Computed values

PET-OMAD-S (machine-learned potential) gives RuRh [C2] (biaxially strained by +0.5% in the (010) plane) a mean atomic volume of 13.5 Å³ per atom.
MACE-MPA-0 (machine-learned potential) gives CuSnP2 [I-42d] a mean atomic volume of 21.8 Å³ per atom.
PET-OMat-S+D3(BJ) (machine-learned potential) predicts that In3GaO6 [R3] (+2% biaxial strain in the (0001) plane) has a mean atomic volume of 12.5 Å³ per atom.
DFT (PBEsol) gives TaTi2VO8 [Cm] a mean atomic volume of 12.2 Å³ per atom.
MACE-MPA-0 (machine-learned potential) predicts that ordered Ge0.5Sn0.5C [R3m] has a mean atomic volume of 15.1 Å³ per atom.
DFT-LDA gives MoSTe [R3m] a mean atomic volume of 20.3 Å³ per atom.
revPBE gives ordered Ba0.5Sr0.5HfO3 [P4/mmm] (at 5 GPa) a mean atomic volume of 14.4 Å³ per atom.
DFT (PBEsol) predicts that MnFe2Pt4Ni5 [P4mm] (under uniaxial strain of -1.5% in the [001] direction) has a mean atomic volume of 12.4 Å³ per atom.
DFT-LDA predicts that MoSSe [P63mc] (+1.6% uniaxial strain along [1-100]) has a mean atomic volume of 18.2 Å³ per atom.
DFT-LDA gives HfVTiO6 [P3m1] (at 10 GPa) a mean atomic volume of 9.0 Å³ per atom.
GFN1-xTB (tight binding) gives Pt7Cu [Fm-3m] a mean atomic volume of 16.8 Å³ per atom. As measured, Pt7Cu (Fm-3m) has a volume of 14.77 Å³/atom (diffraction).
DFT (PBEsol) predicts that BiScO3 [R3c] has a mean atomic volume of 13.5 Å³ per atom. Experiment gives BiScO3 (C2) a volume of 13.73 Å³/atom (diffraction).